DFT results

Crystal; Symmetry; Case; Method; Remark; Maximum zone-center phonon frequency (no LO-TO splitting) [1/cm]; measured
MgCdZn2O4; Amm2; -2.4% biaxial strain in the (001) plane; PBE; without LO-TO splitting; 571; -
Sb2Se2Te; R-3m; under biaxial strain of +2% in the (0001) plane, other dimensions fixed; PBE+D3(BJ); without LO-TO splitting; 183; -
YCrAsS; P4/nmm; -; PET-OMat-S (machine-learned potential); "doubtful: it relaxed to a cell whose proportions differ from the given one's by over 8%; without LO-TO splitting"; 335; -
ordered Mg0.5Zn0.5O; Cmmm; ε_biax = +1.6% in the (001) plane; rigid-ion Morse (force field); without LO-TO splitting; 698; -
TeSe5; C2; at 4.5 GPa; PBE; without LO-TO splitting; 205; -
FeSi-type OsSi; P213; ε_biax = -1% in the (111) plane; PBEsol; without LO-TO splitting; 486; -
rock-salt ZnO; -; ε_biax = -3% in the (110) plane; PBE; without LO-TO splitting; 311; ZnO (P63mc): highest zone-centre phonon 552 cm⁻¹ (the silent B1 mode, at 10 K, by inelastic neutron scattering, on a single crystal)
CaYScO4; I4mm; -; MACE-MPA-0 (machine-learned potential); without LO-TO splitting; 681; -
NbMo; Pm-3m; -; AM05; without LO-TO splitting; 261; -
K2AuF4; C2/m; -; SevenNet-l3i5 (machine-learned potential); without LO-TO splitting; 417; -
Ca2CdSnS4; P4/mmm; -; PET-OMAD-S (machine-learned potential); without LO-TO splitting; 257; -
KCuH3; I4/mcm; -; PBE; without LO-TO splitting; 1537; -
Pt2P; Fm-3m; -; PET-OMat-S (machine-learned potential); without LO-TO splitting; 204; -
BiSbSe4; Cmcm; -; PBEsol; without LO-TO splitting; 254; -
WVC2; P3m1; -; PET-OMat-S (machine-learned potential); without LO-TO splitting; 648; -
FePtB; Ima2; -; MACE-MPA-0 (machine-learned potential); without LO-TO splitting; 433; -